Computed values

Compound & Space group & System & Method & Remark & Result & experiment \\
\hline
Hf2Se3Te & P3m1 & - & r²SCAN & doubtful: it includes the strain energy of another functional's geometry & formation energy -1.4 eV per atom & - \\
LaMg & Imma & - & GGA-PBEsol & - & volume per atom 29 Å³ per atom & LaMg (Pm-3m): volume = 31.29 Å³/atom (diffraction) \\
ZnCu2GeS2Te2 & Fmm2 & 4 GPa & r²SCAN & - & a 7.768 Å; unit-cell edge length b 7.963 Å; length of lattice vector c 11.09 Å; D_calc 5.659 g/cm^3; mean nearest-neighbor separation 2.339 Å; average distance from the Ge site to its 4 nearest neighbors 2.415 Å & - \\
WMoS4 & P-6m2 & - & HSE06+D3(BJ) & - & theoretical Eg^dir 1.923 eV & Mo0.5W0.5S2 (alloy, 2H, P63/mmc): smallest direct gap = 1.94 eV (80 K, reflectance spectroscopy) \\